At the r2SCAN+U+rVV10 level, cubic Ni₂O₄Si (Fd3̄m, cubic) shows a largest atomic moment of 1.70 μB, a magnetisation of 0.00 T and a lead of parallel spins over the best other order of -2 meV per magnetic atom. Experimentally, Ni2O4Si (Pnma) has an ordered moment of 2.03 μB (for Ni, 2 K, neutron powder diffraction).
At the r2SCAN+U level, orthorhombic CoCs₂O₃ (Cmcm, orthorhombic) shows a largest atomic moment of 2.84 μB, a magnetisation of 0.00 T and a lead of parallel spins over the best other order of -296 meV per magnetic atom.